gamma-indium monoselenide, +1% equibiaxial strain in (0001), other strain components zero by PET-MAD-S 1.6+D3(BJ) (machine-learned potential) (remark: without LO-TO splitting) -> highest optical phonon frequency at Γ 229 cm-1 [experimental value: unstrained InSe (gamma (layered), R3m): highest zone-centre phonon 227 cm⁻¹ (Raman)]
TiRuO<sub>3</sub> (R3c), P = 10 GPa by DFT-r2SCAN -> V/N 9.9 Å³ per atom
ordered Cd<sub>0.5</sub>Zn<sub>0.5</sub>S (P-4m2), P = 4.5 GPa by PBE+D3 -> orientationally averaged effective hole mass (harmonic average) 0.330 mₑ
Mg<sub>2</sub>BVO<sub>6</sub> (R3), uniaxially strained by -3% along [11-20] by DFT-PBEsol -> lattice parameter a 4.814 Å, unit-cell parameter c 14.31 Å, density 3.657 g/cm^3, average nearest-neighbour interatomic distance 1.638 Å, minimum distance from V to its nearest neighbors 1.693 Å, longest V–neighbour distance in the first coordination sphere 1.696 Å
germanium monoselenide (GeSe), two-dimensional crystal by rev-vdW-DF2 -> ionisation energy 4.77 eV
HfZrS4, sheet by DFT (LDA) -> lattice parameter a 3.593 Å, unit-cell edge length b 12.44 Å, average nearest-neighbour interatomic distance 2.520 Å, separation of the outermost nuclei along the surface normal 2.892 Å, minimum distance from Hf to its nearest neighbors 2.513 Å, longest Hf–neighbour distance in the first coordination sphere 2.519 Å
TiMoSe<sub>3</sub>Te, two-dimensional crystal, with the lattice vectors of WMoSe<sub>3</sub>Te by DFT-HSE06 (remark: doubtful) -> electron work function 5.70 eV
Li<sub>2</sub>CoGeO<sub>4</sub> (P2/m) by SCAN -> net magnetization 0.38 Bohr magnetons per atom
titanium(IV) sulfide (TiS<sub>2</sub>) (P-3m1) by PBE+D3(BJ) -> density 3.456 g/cm^3, average nearest-neighbour interatomic distance 2.408 Å, lattice parameter a 3.356 Å, unit-cell parameter c 5.516 Å, average distance from the Ti site to its 6 nearest neighbors 2.408 Å [experimental value: density 3.24 g/cm³, a = 3.405, c = 5.69 Å (octahedral)]
Nb5CN4 (R-3m), at 3 GPa by DFT-r2SCAN -> lattice parameter a 3.127 Å, unit-cell parameter c 38.15 Å, density 8.215 g/cm^3, average nearest-neighbour interatomic distance 2.190 Å, minimum distance from C to its nearest neighbors 2.171 Å, longest C–neighbour distance in the first coordination sphere 2.171 Å
Co<sub>2</sub>Ni<sub>3</sub>Si<sub>10</sub> (Immm) by DFT-PBEsol -> electronic density of states near the Fermi level (within about 0.4 eV) 0.178 states/eV per atom
ordered TiS<sub>0.5</sub>Se<sub>1.5</sub> (P3m1) by optB88-vdW (remark: doubtful) -> electronic density of states near the Fermi level (within about 0.2 eV) 0.217 states/eV per atom
half-Heusler ScPdSb (F-43m) by DFT (LDA) -> CBM effective mass 0.82 mₑ
ZrSSe, sheet by vdW-DF-C09 (remark: doubtful) -> conduction band minimum below the vacuum level 5.81 eV
Cd<sub>3</sub>AlGaSnO<sub>8</sub> (Cm) by DFT-PBE -> CBM effective mass 0.18 mₑ
TaWMo<sub>2</sub>Se<sub>8</sub> (Cm), uniaxially strained by +2.25% along [001] by PBE+D3(BJ) (remark: doubtful) -> electronic density of states near the Fermi level (within about 0.4 eV) 0.266 states/eV per atom
CrNi<sub>3</sub> (R-3m) by vdW-DF -> electronic density of states near the Fermi level (within about 0.2 eV) 1.561 states/eV per atom, mean carrier speed at the Fermi energy 2.363 10⁵ m/s, spin polarization ratio near the Fermi energy -19.23 %, largest local magnetic moment (spin contribution) 0.330 μB
FeCo<sub>2</sub>Pt (P2/m) by DFT-PBEsol -> heat of formation -0.03 eV atom⁻¹
Ba<sub>2</sub>RuNbO<sub>6</sub> (P4/mmm) by DFT-PBE -> heat of formation -2.38 eV atom⁻¹
ordered Ga<sub>0.5</sub>In<sub>0.5</sub>BN<sub>2</sub> (P2/m) by DFT-PBEsol -> density 4.862 g/cm^3, average nearest-neighbour interatomic distance 1.543 Å, lattice parameter a 5.193 Å, unit-cell edge length b 3.266 Å, unit-cell parameter c 5.670 Å, ∠(a, c) of the conventional cell 111.4 deg
tetradymite-type Sb2SeTe2 (R-3m) by r2SCAN+D3(BJ) -> V/N 30.7 Å³ per atom [experimental value: volume 30.32 Å³/atom (302 K, diffraction)]
BaGa<sub>2</sub>H<sub>2</sub> (P-3m1), uniaxially strained by +1.5% along [0001] by vdW-DF-cx -> electronic density of states near the Fermi level (within about 0.2 eV) 0.053 states/eV per atom, energy relative to the unstrained structure 0.725 meV per atom, uniaxial normal stress (compression negative) 0.878 GPa
HfWTi<sub>2</sub>O<sub>8</sub> (Pmmm) by SCAN (remark: doubtful) -> electronic density of states near the Fermi level (within about 0.4 eV) 0.338 states/eV per atom, spin polarization ratio near the Fermi energy 54.41 %
chromium(VI) oxide (CrO<sub>3</sub>) (Ama2), uniaxially strained by +1% along [100] by r2SCAN+D3(BJ) -> energy relative to the unstrained structure 0.345 meV per atom, uniaxial normal stress (compression negative) 0.975 GPa